First-principles data

Calculations on SiC in P3m1 with RPBE yield a reciprocal of the direction-averaged inverse hole effective mass of 0.556 m₀. Measurements on SiC (6H, P63mc) find a hole mass of 1 m_e (p-type, Hall measurements).
With r²SCAN, we obtain for cubic PbZrO$_{3}$ (lead zirconate) in No. 221 (pressurized to 5 GPa) a volume per atom of 14 A^3/atom. Experimentally, PbZrO3 (Pbam) at ambient pressure has a volume of 14.27 Å³/atom (100 K, diffraction).
With r²SCAN, we obtain for orthorhombic nickel germanide in No. 62 (-2.25% axial strain in the [100] direction) a DOS near E$_{F}$ (about ±0.2 eV) of 0.310 states/eV per atom.
Calculations on Nb4WSi5 in R-3m with GGA-PBE yield a DOS near E$_{F}$ (about ±0.2 eV) of 0.653 states/eV per atom.
With PBEsol+D3(BJ), we obtain for orthorhombic GeSiCSn in No. 31 (-1% axial strain in the [001] direction) a strain energy of 0.677 meV/atom and a tension-positive uniaxial stress of -1.157 GPa.
With r²SCAN, we obtain for rhombohedral Zn$_{2}$SSe in No. 160 (+1.2% axial strain in the [0001] direction) a calculated min. direct gap of 2.030 eV.
With DFT-LDA, we obtain for C54 TiSi2 in Fddd (+1% biaxial strain in the (001) plane) a unit-cell parameter a of 4.780 Å, a b lattice parameter of 8.219 Å, a c-axis length of 8.428 Å, a mass per unit volume of 4.173 g/cc, an avg. NN distance r$_{NN}$ of 2.513 Å and a shortest center-to-vertex distance in the Ti coordination polyhedron of 2.522 Å. Experimentally, TiSi2 (Fddd) has a = 4.8, b = 8.268, c = 8.552 Å (diffraction, on the paper's own axes). Experimentally, unstrained TiSi2 (C54, Fddd) has a density of 4.04 g/cm³.
Calculations on orthorhombic W$_{2}$RuFe$_{3}$ in No. 40 (-0.5% biaxial strain parallel to (010)) with GGA-PBEsol yield a volume per atom of 12 A^3/atom.
With DFT-LDA, we obtain for orthorhombic ZrTiSi$_{4}$ in No. 59 (+3% (010) biaxial strain, out-of-plane dimension fixed) a DOS near E$_{F}$ (about ±0.4 eV) of 0.292 states/eV per atom, a strain energy of 24.62 meV/atom and an average of the two in-plane principal stresses (tension taken as positive) of 8.335 GPa.
Calculations on 4H-ZnS in P63mc (+3% biaxial strain in the (0001) plane, other dimensions held) with GGA-PBE yield a CBM effective mass of 0.16 m₀. Experiment gives unstrained ZnS (hexagonal (C6v)) an electron mass of 0.28 m_e (single crystal).
Calculations on orthorhombic InAl$_{2}$Sb$_{2}$As in No. 44 with r²SCAN yield a calculated E$_{gap}$ of 1.0 eV.
With GGA-PBEsol, we obtain for orthorhombic TaNb$_{4}$N$_{5}$ in No. 38 (+1.6% biaxial strain parallel to (010)) a DOS near E$_{F}$ (about ±0.2 eV) of 0.087 states/eV per atom, a strain energy of 12.04 meV/atom and an average of the two in-plane principal stresses (tension taken as positive) of 11.44 GPa.